Calculated properties

At the MACE-MPA-0 (machine-learned potential) level, ZrTi2GeO8 (#82) (on the lattice of Hf2ZrGeO8) (remark: without LO-TO splitting) shows a highest optical phonon frequency at Γ of 660 1/cm.
At the PBEsol level, ZrTiP2O (#12) (remark: without LO-TO splitting) shows a highest optical phonon frequency at Γ of 604 1/cm.
At the PBEsol level, Ca6Mg2O (#225) (remark: without LO-TO splitting) shows a highest optical phonon frequency at Γ of 252 1/cm.
According to PBEsol, LaScCS (R3m) (remark: without LO-TO splitting) has a highest optical phonon frequency at Γ of 469 1/cm.
At the r2SCAN+rVV10 level, Sn2As2STe4 (P-3m1) (remark: without LO-TO splitting) shows a highest optical phonon frequency at Γ of 208 1/cm.
According to r²SCAN, GaAl2As2Sb (#119) (at 3 GPa) (remark: without LO-TO splitting) has a highest optical phonon frequency at Γ of 389 1/cm.
According to HSE06, Rb2ZrCl2I4 (C2/m) (+1.5% biaxial strain in the (001) plane, other dimensions held) (remark: without LO-TO splitting) has a highest optical phonon frequency at Γ of 306 1/cm.
According to PBEsol, TiPd2O6 (#162) (remark: without LO-TO splitting) has a highest optical phonon frequency at Γ of 702 1/cm.
At the PBEsol level, wurtzite CdTe (#186) (at 2 GPa) (remark: without LO-TO splitting) shows a highest optical phonon frequency at Γ of 156 1/cm. In the lab, CdTe (F-43m) at ambient pressure shows a highest zone-centre phonon of 141 cm⁻¹ (Raman scattering).
At the PBEsol level, Mg2CdZn2S5 (#119) (remark: without LO-TO splitting) shows a highest optical phonon frequency at Γ of 408 1/cm.
At the r2SCAN+D3(BJ) level, KNa2SbO4 (#121) (on the lattice of RbNa2SbO4) (remark: without LO-TO splitting) shows a highest optical phonon frequency at Γ of 712 1/cm.
According to r²SCAN, In2Al3N4As (#160) (remark: without LO-TO splitting) has a highest optical phonon frequency at Γ of 782 1/cm.
According to PBEsol, BaIn2Sb (#99) (remark: without LO-TO splitting) has a highest optical phonon frequency at Γ of 133 1/cm.
At the HSE06 level, MoP2 (#36) (-1.5% uniaxial strain along [100], other dimensions held) (remark: without LO-TO splitting) shows a highest optical phonon frequency at Γ of 564 1/cm.
According to rVV10, SiBiSe3 (#162) (remark: without LO-TO splitting) has a highest optical phonon frequency at Γ of 510 1/cm.
At the r²SCAN level, SrCaNCl (R-3m) (remark: without LO-TO splitting) shows a highest optical phonon frequency at Γ of 487 1/cm.
At the r²SCAN level, Cd6Te5Se (#8) (+2.25% biaxial strain in the (010) plane) (remark: without LO-TO splitting) shows a highest optical phonon frequency at Γ of 164 1/cm.
At the MACE-MPA-0 (machine-learned potential) level, LaAlGe (P-6m2) (remark: without LO-TO splitting) shows a highest optical phonon frequency at Γ of 331 1/cm. Experiment gives LaAlGe (body-centred tetragonal, I41md) a highest zone-centre phonon of 353 cm⁻¹ (single crystal, 300 K, polarised Raman).
At the PET-OMat-S (machine-learned potential) level, Zr2N (#164) (remark: without LO-TO splitting) shows a highest optical phonon frequency at Γ of 472 1/cm.
According to rVV10, PtSBr2 (P21/m) (-2% biaxial strain in the (100) plane) (remark: without LO-TO splitting) has a highest optical phonon frequency at Γ of 369 1/cm.
At the PBEsol level, LiCa2AgI6 (R3) (remark: without LO-TO splitting) shows a highest optical phonon frequency at Γ of 218 1/cm.
At the r2SCAN+rVV10 level, MgSnGe2O6 (#146) (remark: without LO-TO splitting) shows a highest optical phonon frequency at Γ of 682 1/cm.
At the rVV10 level, 1T-PdSe2 (remark: without LO-TO splitting) shows a highest optical phonon frequency at Γ of 208 1/cm. Experimentally, PdSe2 (orthorhombic puckered pentagonal layered, Pbca) has a highest zone-centre phonon of 271.5 cm⁻¹ (300 K, Raman).
At the r²SCAN level, tetragonal KN3 (remark: without LO-TO splitting) shows a highest optical phonon frequency at Γ of 2108 1/cm. As measured, it has a highest zone-centre phonon of 2002 cm⁻¹ (infrared).